DFT results

| Compound | Symmetry | Method | Result | experimental value |
|---|---|---|---|---|
| ZnC2O4 | P21/c | DFT-HSE06 | calculated minimum direct band gap 5.19 eV | - |
| La4O4Se3 | #38 | DFT-HSE06 | calculated minimum direct band gap 2.01 eV | band gap = 1.89 eV (diffuse reflectance) |
| Na2Zn3SnAs4 | #8 | DFT-HSE06 | calculated minimum direct band gap 0.27 eV; calculated band gap including spin-orbit coupling 0.21 eV | - |
| CuIn2AsTe2 | #119 | DFT-HSE06 | calculated minimum direct band gap 0.61 eV | - |
| Ag3SbO4 | #91 | DFT-HSE06 | calculated minimum direct band gap 1.45 eV | - |
| alpha-SrSiO3 | C2/c | r2SCANh | calculated minimum direct band gap 6.27 eV; density ρ 3.67 g/cm3; decomposition energy (negative if stable) -58 meV atom⁻¹ | density = 3.65 g/cm³ (monoclinic) |
| bromotrifluoromethane | #36 | DFT-HSE06 | calculated minimum direct band gap 6.36 eV | - |
| cesium perbromate | #141 | DFT-HSE06 | calculated minimum direct band gap 5.60 eV | - |
| Mg3HgO4 | #31 | DFT-HSE06 | calculated minimum direct band gap 2.66 eV | - |
| BiSbTe | #62 | DFT-HSE06 | calculated minimum direct band gap 0.08 eV; calculated band gap including spin-orbit coupling 0.00 eV | - |
| Cu2ZnSiSe2S2 | #7 | DFT-HSE06 | calculated minimum direct band gap 2.46 eV; density ρ 4.62 g/cm3; decomposition energy (negative if stable) 13 meV atom⁻¹ | - |
| pyrite-type MgSe2 | - | DFT-HSE06 | calculated minimum direct band gap 2.92 eV; density ρ 4.49 g/cm3; decomposition energy (negative if stable) -15 meV atom⁻¹ | - |
| Sr6Cu3N5 | #105 | DFT-HSE06 | calculated minimum direct band gap 1.62 eV | - |
| Ca5Ga2As6 | #55 | DFT-HSE06 | calculated minimum direct band gap 0.70 eV; calculated band gap including spin-orbit coupling 0.69 eV; density ρ 4.20 g/cm3; decomposition energy (negative if stable) -13 meV atom⁻¹ | density = 4.218 g/cm³ (orthorhombic, X-ray density) |
| Cd2OS | I-42d | DFT-HSE06 | calculated minimum direct band gap 1.34 eV | - |
| AgGeSiP3 | Cm | DFT-HSE06 | calculated minimum direct band gap 0.41 eV; density ρ 4.15 g/cm3; decomposition energy (negative if stable) 32 meV atom⁻¹ | - |